Simulation summary

When A-type yttrium oxide [P-3m1, no. 164] (external pressure of 2.5 GPa) is calculated with PBE (remark: without LO-TO splitting), the highest-frequency Γ mode without LO–TO splitting is 495 cm-1. Measurements on Y2O3 (Ia-3) at ambient pressure find a highest zone-centre phonon of 592 cm⁻¹ (powder, Raman).
When GeSi7 [Amm2] (+1% uniaxial strain along [001], other dimensions held) is calculated with GFN1-xTB (tight binding) (remark: without LO-TO splitting), the highest-frequency Γ mode without LO–TO splitting is 435 cm-1.
When a two-dimensional (2D) nanosheet of molybdenum diselenide is calculated with PBE (remark: without LO-TO splitting), the highest-frequency Γ mode without LO–TO splitting is 343 cm-1.
We ran MACE-MPA-0 (machine-learned potential) on rhombohedral KSe3Cl [R3m, no. 160] (remark: without LO-TO splitting) and found that its highest-frequency Γ mode without LO–TO splitting is 295 cm-1.
When orthorhombic SnPb2S3 [Immm, no. 71] (under biaxial strain of +4.5% in the (001) plane, other dimensions fixed) is calculated with PET-MAD-S 1.6 (machine-learned potential) (remark: without LO-TO splitting), the highest-frequency Γ mode without LO–TO splitting is 189 cm-1.
We ran Tersoff (force field) on cubic Si5C3 [P-43m, no. 215] (under biaxial strain of +3% in the (001) plane, other dimensions fixed) (remark: without LO-TO splitting) and found that its highest-frequency Γ mode without LO–TO splitting is 817 cm-1.
We ran PBEsol on ε-FeSi [P213] (-3% uniaxial strain along [001]) (remark: without LO-TO splitting) and found that its highest-frequency Γ mode without LO–TO splitting is 499 cm-1. Experiment gives unstrained FeSi (cubic B20, P213) a highest zone-centre phonon of 436 cm⁻¹ (Raman scattering).
We ran LDA on zinc blende gallium nitride [F-43m, no. 216] (remark: without LO-TO splitting) and found that its highest-frequency Γ mode without LO–TO splitting is 592 cm-1. In experiments on it, the highest zone-centre phonon is 552 cm⁻¹.
When rhombohedral Mg2Ag3Zn [R-3m, no. 166] is calculated with MACE-MPA-0 (machine-learned potential) (remark: without LO-TO splitting), the highest-frequency Γ mode without LO–TO splitting is 239 cm-1.
When TaNbCN [P63mc] is calculated with PET-OMat-S (machine-learned potential) (remark: without LO-TO splitting), the highest-frequency Γ mode without LO–TO splitting is 711 cm-1.
We ran rev-vdW-DF2 on orthorhombic boron nitride [Fmm2, no. 42] (under biaxial strain of +4.5% in the (010) plane, other dimensions fixed) (remark: without LO-TO splitting) and found that its highest-frequency Γ mode without LO–TO splitting is 1111 cm-1. Measurements on unstrained BN (hexagonal, AA' stacking, P63/mmc) find a highest zone-centre phonon of 1367 cm⁻¹ (infrared spectroscopy).
When rhombohedral ZnHgTe2 [R3m, no. 160] ((0001)-plane biaxial strain: +2%) is calculated with PET-OMAD-S (machine-learned potential) (remark: without LO-TO splitting), the highest-frequency Γ mode without LO–TO splitting is 173 cm-1.
We ran PBEsol on trigonal InAlN2 [P3m1, no. 156] (remark: without LO-TO splitting) and found that its highest-frequency Γ mode without LO–TO splitting is 707 cm-1.
When rhombohedral silver cobalt oxide [R-3m, no. 166] (uniaxially strained by -0.75% along [0001]) is calculated with r2SCAN (remark: without LO-TO splitting), the highest-frequency Γ mode without LO–TO splitting is 674 cm-1.
When cubic Si3Ge5 [P-43m, no. 215] is calculated with GFN1-xTB (tight binding) (remark: without LO-TO splitting), the highest-frequency Γ mode without LO–TO splitting is 327 cm-1.
We ran LDA on GaBNP [P-6m2] (-0.5% biaxial strain in the (0001) plane) (remark: without LO-TO splitting) and found that its highest-frequency Γ mode without LO–TO splitting is 1006 cm-1.
We ran MACE-MPA-0 (machine-learned potential) on cubic Sn2BiTaO6 [Fm-3m, no. 225] (remark: without LO-TO splitting) and found that its highest-frequency Γ mode without LO–TO splitting is 798 cm-1.
When tetragonal yttrium tantalate [I4_1md, no. 109] is calculated with PBE (remark: without LO-TO splitting), the highest-frequency Γ mode without LO–TO splitting is 801 cm-1. Experiment gives YTaO4 (C2/c) a highest zone-centre phonon of 825 cm⁻¹ (powder, Raman at room temperature).
We ran PET-MAD-S 1.6 (machine-learned potential) on VW3CN3 [P3m1] (remark: without LO-TO splitting) and found that its highest-frequency Γ mode without LO–TO splitting is 656 cm-1.
When Al5InSb6 [P31m] is calculated with r2SCAN (remark: without LO-TO splitting), the highest-frequency Γ mode without LO–TO splitting is 318 cm-1.
When zinc blende cadmium sulfide [F-43m, no. 216] is calculated with PBEsol (remark: without LO-TO splitting), the highest-frequency Γ mode without LO–TO splitting is 232 cm-1. Measurements on CdS (F-43m) find a highest zone-centre phonon of 246 cm⁻¹ (film, 4.1 nm, 100 K, in situ resonant Raman).
We ran PBE on NiAs-type chromium antimonide (external pressure of 15 GPa) (remark: without LO-TO splitting) and found that its highest-frequency Γ mode without LO–TO splitting is 323 cm-1.
We ran PET-OMat-S (machine-learned potential) on orthorhombic RuCoPdSi6 [Imm2, no. 44] (remark: without LO-TO splitting) and found that its highest-frequency Γ mode without LO–TO splitting is 419 cm-1.
We ran MACE-MPA-0 (machine-learned potential) on trigonal HfSiC2 [P3m1, no. 156] (remark: without LO-TO splitting) and found that its highest-frequency Γ mode without LO–TO splitting is 748 cm-1.